monoclinic MgCd2HgTe4 (Cm) was studied in TPSS, where its calculated band gap equals 0.78 eV.
In experiments on unstrained GaP0.5As0.5 (alloy, F-43m), the band gap is 2.05 eV. trigonal Ga2PAs (P3m1) (on the lattice of In2PAs) was studied in B3PW91, where its calculated band gap equals 0.00 eV.
Experiment gives Ba2ZrTiO6 (alloy, Pm-3m) a band gap of 3.3 eV (diffuse reflectance). Within GW (G₀W₀@PBEsol), tetragonal Ba2ZrTiO6 (P4mm) is found to have a calculated band gap of 4.03 eV.
Within DFT-HSE06, Hg3Zn3SeTe5 (P3m1) (+0.5% biaxial strain in the (0001) plane) is found to have a calculated band gap of 0.54 eV.
Experimentally, Pd (phase not stated) has a band gap of 0 eV (a metal, no gap). Within WC, tetragonal palladium (I4/mmm) is found to have a calculated band gap of 0.00 eV.
Experimentally, unstrained S (orthorhombic, Fddd) has a band gap of 2.6 eV. trigonal elemental sulfur (P3121) (+0.75% biaxial strain in the (0001) plane) was studied in GW (G₀W₀@PBEsol), where its calculated band gap equals 3.10 eV.
monoclinic Al3B4N7 (Cm) (at 4 GPa) was studied in HSE06@PBE, where its calculated band gap equals 3.78 eV.
Within DFT-PBE, monoclinic Fe3Rh3AsP2 (Pm) (+2.25% uniaxial strain along [010]) is found to have a calculated band gap of 0.00 eV.